Simulation summary

With HSE12, we obtain for monoclinic lanthanum magnesium arsenide LaMg₂As₂ (space group C2/m) a calculated band gap of 0.0 eV. Calculations on monoclinic yttrium indium scandium nitride YIn₂ScN₄ (space group Pm) (keeping the YIn₂GaN₄ lattice) with MGGAC yield a calculated band gap of 1.6 eV. Calculations on Y2ZnIn (space group P4/mmm) (+1.2% uniaxial strain along [001]) with PBEsol+SOC yield a calculated band gap of 0.0 eV. With hybrid DFT (HSE06), we obtain for monoclinic SnGe₂Se₆ (space group C2/c) a calculated band gap of 2.1 eV. Calculations on Hf3ZrC2N2 (space group Pmm2) with BEEF-vdW yield a calculated band gap of 0.0 eV. With HISS, we obtain for MAX-phase niobium gallium carbide ((0001) in-plane biaxial strain of -1.5%) a calculated band gap of 0.0 eV. With DFT (r2SCAN), we obtain for monoclinic ordered Sc₀.₅Ga₀.₂₅Al₀.₂₅N (space group C2/m) (P = 2 GPa) a calculated band gap of 1.5 eV. With rVV10, we obtain for ScSb3Se2Te4 (space group Pm) a calculated band gap of 0.5 eV. Calculations on monoclinic ordered InI₀.₅Br₀.₅ (space group C2/m) with SOGGA11-X yield a calculated band gap of 0.4 eV. With WC, we obtain for tetragonal BeAg₂SiS₄ (space group I4̄) a calculated band gap of 2.0 eV. With hybrid DFT (HSE06), we obtain for hexagonal cesium yttrium sulfide CsYS₂ (space group P6₃/mmc) a calculated band gap of 3.2 eV. With DFT (r2SCAN), we obtain for ZrSe (space group Pnma) (on the lattice of TiSe) a calculated band gap of 0.0 eV. Calculations on monoclinic ordered Sr₂Cd₀.₅Hg₀.₅As₂ (space group Cm) (+1% biaxial (001) strain at constant perpendicular cell length) with DD-RSH-CAM+SOC yield a calculated band gap of 0.8 eV. Calculations on trigonal MgZn₂S₂Te (space group P3m1) (keeping the CdZn₂S₂Te lattice) with HISS yield a calculated band gap of 1.8 eV. With DFT (r2SCAN), we obtain for trigonal BaNaMg₂In₂ intermetallic (space group P3̄m1) a calculated band gap of 0.0 eV. With DFT (PBEsol), we obtain for rhombohedral ordered InAs₀.₈Sb₀.₂ (space group R3m) (uniaxial [112̄0] strain of -0.75%) a calculated band gap of 0.0 eV. With hybrid DFT (HSE06), we obtain for rhombohedral ScPdCuNi₃ intermetallic (space group R3m) a calculated band gap of 0.0 eV. Calculations on Be2CdZnS4 (space group P3m1) with hybrid DFT (HSE06) yield a calculated band gap of 3.0 eV. With DFT (PBEsol), we obtain for monoclinic barium vanadium oxide Ba₂V₃O₉ (space group P2₁) (uniaxial [001] strain of +0.75%) a calculated band gap of 0.0 eV. Calculations on rhombohedral Sc₂CF₂ (space group R3̄m) with HSE06+D3 yield a calculated band gap of 1.9 eV. Calculations on trigonal ordered Hg₀.₃₇₅Zn₀.₆₂₅S₀.₆₂₅Se₀.₃₇₅ (space group P3m1) with DFT (PBEsol) yield a calculated band gap of 0.0 eV. With hybrid DFT (HSE06), we obtain for monoclinic MgP₄ (magnesium tetraphosphide) (space group P2₁/c) (P = 10 GPa) a calculated band gap of 0.8 eV. Calculations on rhombohedral AsSb₃STe₅ (space group R3m) with rVV10 yield a calculated band gap of 0.3 eV. With GLLB-SC, we obtain for rhombohedral BaSiF₆ (barium fluosilicate) (space group R3̄m) a calculated band gap of 13.2 eV. With DFT (r2SCAN), we obtain for trigonal Sr₂SH₂ (space group P3̄m1) (remark: doubtful: two programs disagree under PBEsol) a calculated band gap of 2.3 eV. Experimentally, TaN (ε, hexagonal, P-62m) at ambient pressure has a band gap of 0 eV (a metal, no gap). Calculations on ε-tantalum(III) nitride (space group P6̄2m) (P = 8 GPa) with DFT (r2SCAN) yield a calculated band gap of 0.0 eV. Calculations on Zr2SiSb3 (space group P-4m2) with HISS+SOC yield a calculated band gap of 0.0 eV. Calculations on tetragonal B₄P₂AsSb (space group P4̄m2) with r²SCAN+D4 yield a calculated band gap of 0.8 eV. Calculations on orthorhombic mercury tantalum oxide HgTa₂O₆ (space group Imm2) with DFT (PBEsol) yield a calculated band gap of 1.8 eV. In experiments on TiO2 (Pbcn), the band gap is 3.18 eV (powder, nanostructure, valence-loss EELS and UV-VIS diffuse reflectance). Calculations on titanium(IV) oxide-II (space group Pbcn) ((001) in-plane biaxial strain of -1%) with MVS yield a calculated band gap of 3.1 eV. Calculations on tetragonal copper gold indium sulfide CuAuIn₂S₄ (space group I4̄) with hybrid DFT (HSE06) yield a calculated band gap of 0.8 eV. Calculations on NbNi3 (space group Pmmn) (-1.6% biaxial strain in the (010) plane) with hybrid DFT (HSE06) yield a calculated band gap of 0.0 eV.